Calculated properties

ZrCS [C2/m] | the learned potential PET-MAD, at its own relaxed structure and not DFT's | volume in a learned potential, at its own relaxed structure 18.05 Å³ per atom | formation energy in a learned potential, at its own relaxed structures -1.025 eV per atom | energy above rivals in a learned potential, at its own relaxed structures 270 meV per atom
ReCoB [Pnma] | r²SCAN | shear modulus 148 GPa | Young's modulus 393 GPa
BeB2C2 [Pmc2_1] | r²SCAN | volume 8 Å³/atom
KMn4F12 [R-3] | r2SCAN+U | volume 15 Å³/atom
CaNbO3 [Pnma], (100) surface | GGA-PBEsol | work function 3.1 eV
GaNbSbO5 [P-1] | r2SCAN+rVV10 | density 5.98 g/cm³ | energy above competing phases 90 meV/atom | cohesive energy 5.54 eV/atom
Hf3In2Ga [P2_1] | r²SCAN | density 11.21 g/cm³ | energy above competing phases 43 meV/atom | cohesive energy 4.78 eV/atom | states at Fermi level 0.45 per eV per atom
MgB12H9 [P-3m1] | HSE | calculated least direct gap 5.26 eV
GeTe [R3m] | vdW-DF-cx | volume 29 Å³/atom [experiment: GeTe (Fm-3m): volume = 27.16 Å³/atom (diffraction)]
Rh2FeAl [I4/mmm] | r²SCAN | calculated band gap 0.0 eV
Cu2TaAl [C2/m] | r²SCAN | calculated band gap 0.0 eV
Ag2InGe [P2_1/m] | r²SCAN | formation energy 0.0 eV/atom
Sr3MgAs6O18I2 [P3] | r2SCAN+rVV10 | bulk modulus 59 GPa
ZnGeSb2 [P2_1/m] | HSE06 with spin-orbit coupling | band gap by HSE06 with spin-orbit coupling 0.05 eV | inversion energy by HSE06 (negative if inverted) 0.23 eV
Sr4ON2 [P2/m] | r²SCAN | magnetic moment 0.0 μB/atom
tavorite LiV(PO4)F | r2SCAN+U (remark: the magnetic order is undecided) | largest atomic moment 1.56 μB | magnetisation 0.27 T | lead of parallel spins over the best other order 0.0 meV per magnetic atom